| crystal | space group | method | result | experiment |
|---|---|---|---|---|
| MoSSe | P-6m2 | GW (G0W0 from PBE) | calculated band gap 1.05 eV | MoSSe (P3m1): band gap = 1.96 eV (film, 1 layer, 13 K, scanning tunnelling spectroscopy) |
| Ru7Co | Pmmm, orthorhombic | PBE | net magnetic moment 0.14 μB per atom | - |